rock-salt magnesium sulphide by r2SCAN+D3(BJ)-ATM (remark: without LO-TO splitting) → highest optical phonon frequency at Γ 247 cm^-1 [experiment: highest zone-centre phonon = 240 cm⁻¹ (infrared spectroscopy)]
RhNiAl2 (P4/mmm) by GGA-PBE (remark: without LO-TO splitting) → highest optical phonon frequency at Γ 388 cm^-1
Hf2SSe3, sheet, +1.5% biaxial strain in its plane by GGA-PBE (remark: without LO-TO splitting) → highest optical phonon frequency at Γ 280 cm^-1
ordered In0.5Ga0.5S, 2D sheet, +0.5% equibiaxial in-plane strain by r²SCAN (remark: without LO-TO splitting) → highest optical phonon frequency at Γ 331 cm^-1
NiCuIn2 (C2/m, no. 12) by PET-OMat-S (machine-learned potential) (remark: without LO-TO splitting) → highest optical phonon frequency at Γ 228 cm^-1
SnNbS2Se2 (P3m1, no. 156) by optB88-vdW (remark: without LO-TO splitting) → highest optical phonon frequency at Γ 328 cm^-1
ScAu2 (I4/mmm, no. 139) by PET-OMat-S (machine-learned potential) (remark: without LO-TO splitting) → highest optical phonon frequency at Γ 207 cm^-1
Cs2HfI6 (Fm-3m) by PET-OMAD-S (machine-learned potential) (remark: without LO-TO splitting) → highest optical phonon frequency at Γ 151 cm^-1
ordered Mg0.5Cd0.5Cu2O3 (Cm, no. 8) by CHGNet 0.3.0 (machine-learned potential) (remark: without LO-TO splitting) → highest optical phonon frequency at Γ 437 cm^-1
TiSi (titanium monosilicide) (Cmmm, no. 65) by LDA (remark: without LO-TO splitting) → highest optical phonon frequency at Γ 370 cm^-1
ordered Cd0.5Mg0.5S0.5Se0.5 (P3m1, no. 156), +1.5% biaxial strain parallel to (0001), zero out-of-plane strain by GGA-PBE (remark: without LO-TO splitting) → highest optical phonon frequency at Γ 308 cm^-1
CrSi2 (Fm-3m) by PET-OMat-S (machine-learned potential) (remark: without LO-TO splitting) → highest optical phonon frequency at Γ 309 cm^-1 [experiment: CrSi2 (P6422): highest zone-centre phonon = 456 cm⁻¹ (single crystal, 295 K, circularly polarised Raman)]